DFT results

r2SCAN+rVV10 run on CsCuHgSe2 (Cmme) finished: atomic volume = 29 Å³/atom
r2SCAN+rVV10 run on Au₃TaSe₄ (P4̄3m) finished: atomic volume = 27 Å³/atom
r²SCAN run on CoNiRh (P2₁/m) finished: atomic volume = 12 Å³/atom
r²SCAN run on Ta₆MoOs (I4/mmm) finished: atomic volume = 17 Å³/atom
r2SCAN+rVV10 run on (CH3NH3)2KRuBr6 (P-3m1) finished: atomic volume = 15 Å³/atom
r2SCAN+rVV10 run on CaYAgSe₃ (P2₁/m) finished: atomic volume = 24 Å³/atom
r²SCAN run on La5In3S (P-1) finished: atomic volume = 31 Å³/atom
r2SCAN+rVV10 run on RbNaTcCl₆ (P3̄1c) finished: atomic volume = 30 Å³/atom
r²SCAN run on ScZr₈ (P6/mmm) finished: atomic volume = 23 Å³/atom
r²SCAN run on Zr₃Ti₃GeSi₂ (P6̄2m) finished: atomic volume = 18 Å³/atom
r²SCAN run on Y₂MgCu₄Ga₃ (P4̄m2) finished: atomic volume = 17 Å³/atom
r²SCAN run on Ca₄PdSn (C2/c) finished: atomic volume = 31 Å³/atom
r²SCAN run on Ca₂Pt₄AgGe₃ (P4̄m2) finished: atomic volume = 19 Å³/atom
r²SCAN run on Ce₃Pd₆Sb₅ (Pmmn) finished: atomic volume = 22 Å³/atom; vs measured: volume 21.58 Å³/atom (diffraction)
r2SCAN+rVV10 run on Cs4HfS4 (I-42m) finished: atomic volume = 38 Å³/atom
r²SCAN run on V2Rh3Cu (Cmmm) finished: atomic volume = 13 Å³/atom
r²SCAN run on Sr3Zn (P4/mmm) finished: atomic volume = 42 Å³/atom
r²SCAN run on Mg2Au2Sb (P4/mbm) finished: atomic volume = 20 Å³/atom
r²SCAN run on Mg₂NbIr₃ (Cmmm) finished: atomic volume = 15 Å³/atom
r²SCAN run on Sr₂AlZrS₅ (Cmc2₁) finished: atomic volume = 23 Å³/atom
r2SCAN+rVV10 run on KCe₂Te₄Se₂ (C2/m) finished: atomic volume = 33 Å³/atom
r²SCAN run on Ca₃LaRhO₆ (R3̄c) finished: atomic volume = 13 Å³/atom
r²SCAN run on Ac₃O₄Br (Cmcm) finished: atomic volume = 23 Å³/atom
r2SCAN+rVV10 run on YRhBi₂ (P4/nmm) finished: atomic volume = 24 Å³/atom